- NaB3S5 (#1): r2SCAN+rVV10 average volume per atom 18.6 A^3/atom
- Cs2AgMnCl6 (#139): HSE06 average volume per atom 28.5 A^3/atom
- K2S2O7 (C2/c): r²SCAN average volume per atom 14.9 A^3/atom [lab value: volume = 14.95 Å³/atom (diffraction)]
- LiH2PO4 (#33): r²SCAN average volume per atom 10.2 A^3/atom [lab value: volume = 10.29 Å³/atom (diffraction)]
- BaCa2P2 (#164): r²SCAN average volume per atom 30.9 A^3/atom
- BaSnS2 (P21/c): HSE06 average volume per atom 29.6 A^3/atom [lab value: volume = 28.57 Å³/atom (diffraction)]
- V3AsN (#63): PBEsol average volume per atom 11.6 A^3/atom
- DyFe4Si2 (Pnnm), no spin: r²SCAN average volume per atom 12.9 A^3/atom
- BaCdS2 (#62): r2SCAN+rVV10 average volume per atom 26.3 A^3/atom [lab value: volume = 26.38 Å³/atom (diffraction)]
- rock-salt BaS (Fm-3m): r²SCAN average volume per atom 33.1 A^3/atom [lab value: volume = 32.58 Å³/atom (diffraction)]
- Si2C6H18S (#15): r²SCAN average volume per atom 10.9 A^3/atom [lab value: volume = 10.43 Å³/atom (100 K, diffraction)]
- FeTiSbO6 (P42nm): r2SCAN+U average volume per atom 10.9 A^3/atom
- Rb3MnO3 (#14): r2SCAN+U average volume per atom 20.3 A^3/atom
- O3-NaCrO2: r2SCAN+U average volume per atom 10.2 A^3/atom
- In2AlSb3 (#119): r2SCAN+rVV10 average volume per atom 32.7 A^3/atom
- SrTi2Nb2O6 (P4/mmm): r²SCAN average volume per atom 12.2 A^3/atom
- CuMnP2Se6 (#1): r2SCAN+rVV10 average volume per atom 22.6 A^3/atom
- K2S3 (#36): r²SCAN average volume per atom 27.3 A^3/atom [lab value: volume = 27.08 Å³/atom (diffraction)]
- delafossite AgGaO2 (#166): r²SCAN average volume per atom 12.0 A^3/atom [lab value: AgGaO2 (Pna21): volume = 13.59 Å³/atom (293 K, diffraction)]
- Na8Si7O18 (#166): r²SCAN average volume per atom 11.1 A^3/atom
- SrGa12O19 (#186): r²SCAN average volume per atom 10.4 A^3/atom
- Ca3AlN3 (P21/c): r²SCAN average volume per atom 14.5 A^3/atom
- La4GaTe3 (#13): r2SCAN+rVV10 average volume per atom 33.5 A^3/atom
- ordered Hf1.5Ti0.5N (#38): r²SCAN average volume per atom 14.6 A^3/atom